Formula & Space group & System & Theory & Theoretical band gap E_g [eV] & experiment \\
\hline
δ-TiH2 & Fm-3m & (110) surface, 7.7 Å film & AM05 & 0.00 & bulk TiH2 (Fm-3m): band gap 0 eV (metallic, no gap) \\